First-principles data

Within r2SCAN+rVV10, SnGeO3 in R-3 is found to have a ΔEf of -1.72 eV per atom. In the lab, NaNbO3 (orthorhombic perovskite, Pbcm) shows a formation enthalpy of -1299 kJ/mol, or -2.692 eV/atom (powder, 298 K, oxide melt solution calorimetry with thermochemical cycle). Within DFT (r2SCAN), NaNbO3 in Fd-3m is found to have a ΔEf of -2.62 eV per atom. Within DFT (r2SCAN), Li4NpO5 in I4/m is found to have a ΔEf of -2.63 eV per atom. LiCaCd in Cmcm was studied in DFT (r2SCAN), where its ΔEf equals -0.26 eV per atom. PbCu2SnTe3 in Pnma was studied in r2SCAN+rVV10, where its ΔEf equals -0.15 eV per atom. Within DFT-PBEsol, PbAc2Th2O6 in I4/mmm is found to have a ΔEf of -3.28 eV per atom. Within DFT-PBEsol, Li2RuSi in P4/nmm is found to have a ΔEf of -0.45 eV per atom. Hf2CSe in P63/mmc was studied in DFT (r2SCAN), where its ΔEf equals -1.31 eV per atom. BaPbTi2O6 in Pmm2 was studied in DFT (r2SCAN), where its ΔEf equals -2.97 eV per atom. ScPd5H2 in Cmmm was studied in DFT (r2SCAN), where its ΔEf equals -0.50 eV per atom. Ca3PbS4 in Cmmm was studied in hybrid DFT (HSE06), where its ΔEf equals -1.87 eV per atom. Within rev-vdW-DF2, Na2MgGeS4 in I-4 is found to have a ΔEf of -1.03 eV per atom.